With PET-OMat, Reuss's bound at 300 K (on a structure that the potential relaxed and DFT didn't), we obtain for AcB2C2 (P4/mbm, No. 127) a MLIP-predicted bulk modulus (Reuss average) at 300 K of 139 GPa.
Calculations on Cu4Li7Cl3 (Cmmm, No. 65) (NSP calculation) with optB86b-vdW yield a crystallographic density Dx of 3.13 g/cc and a density of states at the Fermi level of 0.169 per eV per atom.
Calculations on Cs2Ag3Cl (P-3m1) (wavelength: 633, thickness: 10) with r²SCAN yield a yellowness (b*) of 21, a chroma of 22, a flat-surface absorptance averaged over the solar spectrum of 41 %, a visible light transmission (VLT) at 10 nm film thickness of 88 %, a hyperbolic bandwidth of 1.47 eV and a reflectivity difference ΔR between polarisations at λ = 633 nm of 65 points.
With r²SCAN, we obtain for TlGeBr3 (R-3, No. 148) a net magnetic moment μ of 0.00 μB/atom.
With r²SCAN, we obtain for Be3MoB2 (P6/mmm, No. 191) a cell volume per atom of 8.1 Å^3/atom.
With r2SCAN+rVV10, we obtain for SnBaK2Te4 (I-42m, No. 121) a calculated Eg^dir of 1.12 eV.
With PBEsol, at 300 K with vibrations, we obtain for rock-salt yttrium monosulfide (Fm-3m, No. 225) a mean atomic volume at T = 300 K from the PBEsol functional with lattice vibrations of 20.58 Å^3/atom. Measurements on it find a volume of 20.65 Å³/atom (diffraction).
Calculations on ThCr2Si2-type Rh2BaAs2 with r²SCAN yield a cell volume per atom of 21.4 Å^3/atom.
With PBE, we obtain for SnRuTi (F-43m, No. 216) a net magnetic moment μ of 0.00 μB/atom.
Calculations on SrRaAs2 (P6_3/mmc, No. 194) with r2SCAN+rVV10 yield a net magnetic moment μ of 0.00 μB/atom.
With r2SCAN+rVV10, we obtain for VSbO4 (vanadium antimonate) (P2_1/m, No. 11) a cell volume per atom of 15.2 Å^3/atom.
With r2SCAN+rVV10, we obtain for PdTe5Se3 (P3m1, No. 156) a cell volume per atom of 27.1 Å^3/atom.